Simulation summary

Crystal & Symmetry & Case & experimental value & Method & Remark & Computed band gap [eV] \\
\hline
Hg$_2$As$_3$Br & C2/c, monoclinic & (010) surface plane, 9.3 Å film & - & TASK & - & 0.00 \\
VMoTaO$_6$ & P-42$_1$m, tetragonal & (100) surface plane, 4.8 Å film & - & HSE06 hybrid DFT & - & 1.82 \\
YScGa & Pnma, orthorhombic & (100) surface plane, 7.6 Å film & - & DFT-LDA & - & 0.00 \\
Cs$_4$Sn$_3$PbBr$_{12}$ & I4/m, tetragonal & - & - & DFT-LDA & - & 0.88 \\
Zr$_2$CoGa$_3$ & - & (10-10)-oriented film, about 9 Å thick (on the ordered crystal's own axes) & - & HSE06 hybrid DFT & - & 0.00 \\
Sc3RuPt2 & P4/mmm & (110) surface, 9.3 Å film & - & PBEsol+DMFT & - & 0.00 \\
TeAsCl & P63mc & sheet, 3 layers & - & mBEEF & - & 0.00 \\
YFeRuAsP & C2, monoclinic & - & - & DFT (PBEsol) & - & 0.00 \\
Mg$_4$NiAu$_2$ & R-3m, rhombohedral & (10-10) surface plane, 3.9 Å film & - & HSEsol & - & 0.00 \\
ZrPtNi$_4$ & F-43m, cubic & - & - & HISS & - & 0.00 \\
SrCaTi$_2$O$_6$ & I-42m, tetragonal & (100) surface plane, 8.1 Å film & - & vdW-DF2 & - & 2.43 \\
HfZrBiSb & P-3m1, trigonal & (11-20) surface plane, 4.1 Å film & - & HSE06 hybrid DFT & - & 0.00 \\
Nb$_2$WSi$_6$ & C222, orthorhombic & - & - & HSE06 hybrid DFT & - & 0.00 \\
Ba$_2$Sr$_2$Zn & I4/mmm, tetragonal & - & - & SOGGA & - & 0.00 \\
KTe & P6$_3$/mmc, hexagonal & (11-20) surface plane, 13.9 Å film & - & DFT (PBEsol) & - & 0.76 \\
TiMn2Al & Fm-3m & (110) surface, 10.4 Å film & - & r2SCAN meta-GGA & doubtful & 0.00 \\
SrNi4Sn2 & - & (101) film, about 8 Å thick, with Pd for the outermost Ni & - & HISS & - & 0.00 \\
AlB$_2$N$_3$ & P6$_3$/mcm, hexagonal & - & - & HSE06 hybrid DFT & - & 4.35 \\
orthorhombic PdSn & - & - & band gap = 0 eV (B31, a metal, no gap) & DFT (PBEsol) & - & 0.00 \\
InGaAl2N4 & C2/m & (010) surface, 6.0 Å film & - & HSE06 hybrid DFT & - & 0.64 \\
ZrSeS & Imma, orthorhombic & - & ZrSeS (alloy, P-3m1): band gap = 1.32 eV (optical absorption) & HSE06 hybrid DFT & - & 0.72 \\
CsRbAuP & Ama2 & (010) surface, 19.0 Å film & - & HSE06 hybrid DFT & doubtful: the gap is so narrow that the bands may be crossed or inverted & 0.11 \\
MnCuGa & P-6m2, hexagonal & (11-20) surface plane, 6.1 Å film & - & HSE06 hybrid DFT & - & 0.00 \\
CdZn$_3$Te$_4$ & R3m, rhombohedral & (11-20) surface plane, 10.9 Å film & - & r2SCAN meta-GGA & - & 2.03 \\
Ba2Sr2Se3Te & I4/mmm & - & - & DFT-LDA & - & 1.71 \\
Pb$_5$S$_2$SeTe$_2$ & Imm2, orthorhombic & (010) surface plane, 9.3 Å film & - & HSEsol & - & 1.26 \\
PtSbSe & Pmn21 & (010) surface, 10.3 Å film & - & r2SCAN meta-GGA & - & 0.00 \\
WAgCu & I4mm, tetragonal & (110) surface plane, 13.5 Å film & - & HSE06 hybrid DFT & - & 0.00 \\
PtS$_2$ & P6$_3$mc, hexagonal & free-standing 2D crystal, 4 layers & PtS2 (P-3m1): optical gap = 1.6 eV (nanostructure, 1 layer) & sX-LDA & - & 1.08 \\
FeB & Cmcm, orthorhombic & (100) surface plane, 4.2 Å film & bulk FeB (Pnma): band gap = 0 eV (a metal, no gap) & PBEsol+DMFT & - & 0.00 \\
Li4Zn2SiGeS8 & C2 & - & - & DD-RSH-CAM & - & 4.79 \\
K$_2$BaCd$_2$Te$_4$ & C2/m, monoclinic & - & - & DFT (PBEsol) & - & 1.17 \\